First-principles data

crystal & symmetry & system & lab value & theory & remark & result \\
\hline
IrMgTiTl & F-43m, No. 216 & - & - & r2SCAN & - & density 11.45 g/cm³; mean distance to the nearest neighbour 2.806 Å; lattice constant a 6.479 Å; mean distance from the Tl site to its 8 nearest neighbours 2.806 Å \\
RuCuGa2 & P4/mmm & - & - & r2SCAN & doubtful & mean Fermi velocity 6.072 10⁵ m/s \\
Ag$_{2}$Br$_{4}$Pb & C2/m, No. 12 & (010) plane strained biaxially by +1.5% & - & PBEsol & without LO-TO splitting & highest zone-center phonon frequency 162 cm-1 \\
D022 TaPd3 & I4/mmm & - & - & WC & - & density of states within about 0.2 eV of the Fermi level 0.361 states/eV per atom; mean Fermi velocity 5.263 10⁵ m/s \\
AsGa$_{5}$N$_{4}$ & I-4m2, No. 119 & - & - & LDA & - & density of states within about 0.2 eV of the Fermi level 0.081 states/eV per atom \\
Co$_{4}$Ga$_{3}$Mn & R-3m, No. 166 & - & - & r2SCAN+rVV10 & - & volume 12 Å³/atom \\
As$_{2}$Sn$_{2}$Sr & R-3m, No. 166 & - & volume = 27.27 Å³/atom (diffraction) & r2SCAN & - & volume 28 Å³/atom \\
AsOYZn & R-3m, No. 166 & - & - & PBEsol+U & doubtful & mean electron effective mass 0.34 m_e \\